Simulation summary

## monoclinic C$_{22}$H$_{14}$N$_2$O$_2$S in C2/c, #15, biaxially strained by +1.6% in the (100) plane
r2SCAN+D3(BJ) results
volume: 10.5 Å³ per atom
measured: unstrained C22H14N2O2S (C2/c): volume 10.67 Å³/atom (293 K, diffraction)

## tetragonal Ni$_2$PtMn in P4/mmm, #123
r²SCAN results
volume: 12.5 Å³ per atom

## monoclinic Nb$_2$CdO$_6$ in C2/m, #12, biaxially strained by -2.4% in the (001) plane
r²SCAN results
volume: 13.1 Å³ per atom

## NbAl6 in C2/m
GGA-PBEsol results
volume: 16.4 Å³ per atom

## cubic NiZn$_5$Se$_8$ in F$\bar{4}$3m, #216
r²SCAN results
volume: 20.8 Å³ per atom

## orthorhombic ordered Hf$_{0.25}$Ti$_{0.75}$O$_2$ in Immm, #71, +0.8% uniaxial strain parallel to [100]
PET-MAD-S 1.6 (machine-learned potential) results
volume: 11.0 Å³ per atom

## Sb2Te3 in R-3m, +0.75% biaxial strain in the (10-10) plane
r2SCAN+D3(BJ) results
volume: 31.7 Å³ per atom

## scheelite-type VLuO$_4$ in I4$_1$/a, #88, +3% uniaxial strain parallel to [110]
r²SCAN results
volume: 11.5 Å³ per atom
measured: unstrained VLuO4 (I41/amd): volume 12.80 Å³/atom (298 K, diffraction)

## rhombohedral GaAg$_3$Ca$_2$ in R$\bar{3}$m, #166
SevenNet-l3i5 (machine-learned potential) results
volume: 21.8 Å³ per atom

## NiAs-type BeSe, at 4 GPa
HISS results
volume: 14.0 Å³ per atom

## BaCo3Cu2 in P6/mmm
HSEsol results
volume: 16.3 Å³ per atom

## monoclinic VZr$_5$C$_6$ in C2/m, #12, biaxially strained by -2.25% in the (001) plane
PET-OMat-S (machine-learned potential) results
volume: 12.0 Å³ per atom

## orthorhombic AlKSeTe in P222$_1$, #17
GGA-PBEsol results
volume: 31.6 Å³ per atom

## monoclinic PtZrSSe$_3$ in Pm, #6
rVV10 results
volume: 23.1 Å³ per atom

## RbNbH6 in Pmmm, at 2.5 GPa
optB88-vdW results
volume: 10.9 Å³ per atom

## C4Cl3CoO4Si in R3
vdW-DF-C09 results
volume: 17.1 Å³ per atom